{"compound": "WAs₂", "space_group": "C2/m", "method": "PET-OMat-S (machine-learned potential)", "heat of formation [eV per atom]": -0.06}
{"compound": "Ga₂PCl", "space_group": "Pmn2₁", "method": "PBE", "heat of formation [eV per atom]": -0.39}
{"compound": "TiIrAl₂", "space_group": "I4/mmm", "method": "PBE", "heat of formation [eV per atom]": -0.60}
{"compound": "InGaSbAs", "space_group": "Cm", "method": "PET-MAD-S 1.6 (machine-learned potential)", "heat of formation [eV per atom]": -0.27}
{"compound": "In₂B₄N₅As", "space_group": "P3m1", "method": "LDA", "remark": "doubtful: it includes the strain energy of another functional's geometry", "heat of formation [eV per atom]": -0.47}
{"compound": "PdNi3GeSi3", "space_group": "Pm", "method": "PW91", "remark": "doubtful: it includes the strain energy of another functional's geometry", "heat of formation [eV per atom]": -0.41}
{"compound": "ordered AlP₀.₅As₀.₅", "space_group": "P4̄m2", "method": "PET-OMat-S (machine-learned potential)", "heat of formation [eV per atom]": -0.55}
{"compound": "ReNBr", "space_group": "P6̄m2", "method": "rVV10", "heat of formation [eV per atom]": 0.48}
{"compound": "AuMnP", "space_group": "P6̄2m", "method": "WC", "remark": "doubtful: it includes the strain energy of another functional's geometry", "heat of formation [eV per atom]": 0.14}
{"compound": "FeSi", "space_group": "P63/mmc", "method": "LAK", "remark": "doubtful: it includes the strain energy of another functional's geometry", "heat of formation [eV per atom]": 0.59, "experimental value": "FeSi (P213): formation enthalpy = -78.659 kJ/mol (298 K)"}
{"compound": "Ti₂NbVO₈", "space_group": "Pmmm", "method": "PBEsol", "heat of formation [eV per atom]": -2.84}
{"compound": "TaNbO₅", "space_group": "I4mm", "method": "WC", "heat of formation [eV per atom]": -2.71}
{"compound": "PtGe", "space_group": "I-4m2", "method": "PET-OMAD-S (machine-learned potential)", "heat of formation [eV per atom]": -0.10, "experimental value": "PtGe (Pnma): formation enthalpy = -90.79 kJ/mol, or -0.4705 eV/atom (direct synthesis calorimetry)"}
{"compound": "LiBe₂BO₃F₂", "space_group": "R32", "method": "SevenNet-l3i5 (machine-learned potential)", "heat of formation [eV per atom]": -2.74}
{"compound": "AuGa2", "space_group": "Fm-3m", "method": "WC", "heat of formation [eV per atom]": -0.24}
{"compound": "ZnGeO2", "space_group": "Cmc21", "method": "vdW-DF-cx", "heat of formation [eV per atom]": -1.42}
{"compound": "CdMnTe₂", "space_group": "P3̄m1", "method": "PBEsol", "remark": "not the ground state", "heat of formation [eV per atom]": -0.06}
{"compound": "α-quartz GeO₂", "method": "LDA", "heat of formation [eV per atom]": -1.90, "experimental value": "formation enthalpy = -550 kJ/mol (298 K, thermochemical tables)"}
{"compound": "Mg₃SSe₂", "space_group": "P3m1", "method": "PBEsol", "heat of formation [eV per atom]": -1.27}
{"compound": "CdTaO3", "space_group": "Pm-3m", "method": "vdW-DF", "heat of formation [eV per atom]": -2.32}
{"compound": "HgGe₂Br₆", "space_group": "P3̄m1", "method": "LDA", "remark": "doubtful: it includes the strain energy of another functional's geometry", "heat of formation [eV per atom]": -0.77}
{"compound": "CrMnCl₃Br₃", "space_group": "R3", "method": "rev-vdW-DF2", "heat of formation [eV per atom]": -1.06}
{"compound": "Sr₂Y₂Ni₄O₁₁", "space_group": "Cmmm", "method": "PBE+U", "heat of formation [eV per atom]": -2.21}
{"compound": "Hf₃GeO₈", "space_group": "P4̄3m", "method": "LDA", "heat of formation [eV per atom]": -3.44}
{"compound": "La4Co12Ge", "space_group": "Im-3m", "method": "PBE", "heat of formation [eV per atom]": 0.03}
{"compound": "Mn6OsPtN2", "space_group": "P4/mmm", "method": "PBE", "remark": "doubtful", "heat of formation [eV per atom]": -0.26}
{"compound": "HfSi₄C₅", "space_group": "I4̄", "method": "PBEsol", "heat of formation [eV per atom]": -0.13}
{"compound": "Fe₂Co₇Ni", "space_group": "P3m1", "method": "PET-OMat-S (machine-learned potential)", "heat of formation [eV per atom]": 0.03}
{"compound": "In₂Te₂S", "system": "sheet", "method": "r2SCAN", "remark": "doubtful: it includes the strain energy of another functional's geometry", "heat of formation [eV per atom]": -0.39}
{"compound": "Co₂Pd₂GeSi₃", "space_group": "Pm", "method": "PET-OMat-S (machine-learned potential)", "heat of formation [eV per atom]": -0.48}
{"compound": "TaWS₂Se₂", "space_group": "C2/m", "method": "LDA", "remark": "doubtful: it includes the strain energy of another functional's geometry", "heat of formation [eV per atom]": -0.77}
{"compound": "Si₂As₂O", "space_group": "Cmc2₁", "method": "PBEsol", "heat of formation [eV per atom]": -0.66}